| Crystal | Symmetry | Functional | V/N [Å3/atom] | observed |
|---|---|---|---|---|
| cubic BaTiO$_{3}$ | Pm-3m | vdW-DF2 | 13.8 | volume = 12.86 Å³/atom (diffraction) |
| Cu1 Ga1 In1 Li1 O4 | P3m1 | revPBE+D3(BJ)+U | 12.4 | - |
| C3 Pb1 Si3 Sn1 | P3m1 | rev-vdW-DF2 | 15.3 | - |
| Hf1 N4 Nb2 Ta1 | P3m1 | PET-MAD-S 1.6 (machine-learned potential) | 10.8 | - |
| rock-salt BaS | Fm-3m | DFT-PBEsol | 32.0 | volume = 32.58 Å³/atom (diffraction) |
| C3 Ge3 Si2 | P3m1 | SevenNet-l3i5 (machine-learned potential) | 14.1 | - |
| TiSiGe | Fdd2 | DFT (LDA) | 14.4 | - |
| ordered Sc$_{0.25}$In$_{0.75}$N | Pm-3m | DFT-r2SCAN | 12.3 | - |
| ordered Hf$_{0.25}$Ti$_{0.25}$Zr$_{0.5}$O$_{2}$ | C222 | MACE-MPA-0 (machine-learned potential) | 14.0 | - |
| S3 Sb1 Tl3 | R3m | DFT-PBE | 30.4 | - |
| ordered Na$_{0.75}$Li$_{0.25}$GaS$_{2}$ | P-4 | DFT-PBEsol | 22.3 | - |
| BaSr3S4 | Pm-3m | DFT-PBE | 29.4 | - |
| Co1 Pd2 Ru1 Si8 | R-3m | DFT-PBE | 15.1 | - |
| ordered In$_{0.6}$Ga$_{0.4}$P$_{0.6}$As$_{0.4}$ | Cm | DFT-PBE | 25.2 | - |
| ordered InP$_{0.75}$Sb$_{0.25}$ | I-42m | MACE-MPA-0 (machine-learned potential) | 28.7 | - |
| YMnSi | P4/nmm | SevenNet-l3i5 (machine-learned potential) | 18.4 | - |
| Ga3 K1 | Fm-3m | DFT-PBEsol | 21.4 | Ga3 K1 (I-4m2): volume = 24.30 Å³/atom (diffraction) |
| Br2 Cl1 La1 | Pm | DFT-PBE | 30.5 | - |
| Ag1 Br1 | F-43m | GFN1-xTB (tight binding) | 31.6 | Ag1 Br1 (Fm-3m): volume = 24.07 Å³/atom (diffraction) |
| BaGa5 | P6/mmm | DFT (LDA) | 21.2 | - |
| C6 Nb3 Ta2 V1 | C2/m | DFT-PBE | 11.0 | - |
| Al1 B1 In3 P5 | Cm | vdW-DF-C09 | 21.5 | - |
| Cu1 Ni5 | Cm | DFT-PBE | 11.1 | - |
| ScTaS6 | Pm | rev-vdW-DF2 | 19.4 | - |
| ordered NiGe$_{0.5}$Si$_{0.5}$ | Pmn2$_{1}$ | DFT-PBE | 13.0 | - |
| ordered Mg$_{0.5}$Zn$_{0.5}$SnO$_{2}$ | Cmmm | DFT-r2SCAN | 13.7 | - |
| GeAs | P4/mmm | MACE-MPA-0 (machine-learned potential) | 20.0 | - |
| ordered MgS$_{0.75}$Te$_{0.25}$ | Pm | MACE-MPA-0 (machine-learned potential) | 25.8 | - |
| hexagonal La$_{2}$O$_{3}$ | P-3m1 | DFT-PBE | 16.7 | La2O3 (Ia-3): volume = 18.62 Å³/atom (diffraction) |
| PdPtGeSi | Pmn21 | DFT-PBE | 16.1 | - |
| CdHgIr2O6 | Amm2 | MACE-MPA-0 (machine-learned potential) | 12.2 | - |
| As1 P1 | R3m | PET-OMAD-S+D3(BJ) (machine-learned potential) | 17.3 | - |